{"compound": "Mg5Te4Se", "space_group": "P3m1", "system": "Al on Mg's site", "method": "a hydrogen-like model (on r²SCAN+rVV10's band mass)", "remark": "a hydrogen-like estimate", "depth of the defect donor level from the conduction band edge (HSE06 hybrid functional) [eV]": 0.09, "distance of the deepest charge transition level from the closer band edge, calculated with HSE06 [eV]": 0.09}
{"compound": "NbPt₃", "space_group": "Pmmn", "method": "r²SCAN+rVV10", "K_0 [GPa]": 282}
{"compound": "Nb₆RhAu(211) slab", "space_group": "Pm3̄", "method": "DFT-PBEsol", "WF [eV]": 4.11}
{"compound": "Ca₂AlO₄", "space_group": "I4/mmm", "method": "r²SCAN+rVV10", "calculated bandgap energy [eV]": 0.00}
{"compound": "Ni3Pt4", "space_group": "I4/mmm", "system": "(105) surface", "method": "DFT-r2SCAN", "surface formation energy [J m⁻²]": 1.92}
{"compound": "Au₃In₂₀VSe₃₂", "space_group": "Cm", "method": "r²SCAN+rVV10", "G-modulus [GPa]": 12, "E-modulus [GPa]": 31}
{"compound": "Y₂GeAs", "space_group": "Cmcm", "method": "r²SCAN+rVV10", "D_calc [g/cm3]": 5.70, "energy above the lowest-energy combination of other phases [meV per atom]": 20, "energy of cohesion [eV per atom]": 5.36, "density of states at the Fermi energy [per eV per atom]": 0.31}
{"compound": "MgZn₂O₃", "space_group": "Imm2", "method": "DFT-HSE06", "calculated minimum direct band gap [eV]": 3.19, "D_calc [g/cm3]": 4.73, "energy above the lowest-energy combination of other phases [meV per atom]": 42, "experiment": "MgZn2O3 (alloy, P63mc): band gap = 3.99 eV (film, optical transmission)"}